* RuPtNiAl3 (P4mm, no. 99): DFT-r2SCAN cell volume per atom 13 Å3/atom
* MgCd2Zn2S5 (Imm2, no. 44): PET-OMAD-S (machine-learned potential) cell volume per atom 22 Å3/atom
* MgB2C2 (Pnnm, no. 58): PET-MAD-S 1.6 (machine-learned potential) cell volume per atom 9 Å3/atom
* Pt4NiAlCo4 (Cmmm, no. 65): DFT-r2SCAN cell volume per atom 13 Å3/atom
* Ag2SiSTe2 (Cmc21): DFT-HSE06 cell volume per atom 27 Å3/atom
* niobium (P63/mmc, no. 194): DFT-r2SCAN cell volume per atom 19 Å3/atom [experimental value: Nb (Im-3m): volume = 18.07 Å³/atom (diffraction)]
* thallium periodate (I41/a, no. 88): DFT-r2SCAN cell volume per atom 18 Å3/atom
* Al2YBiO6 (Cm): SevenNet-0 (machine-learned potential) cell volume per atom 12 Å3/atom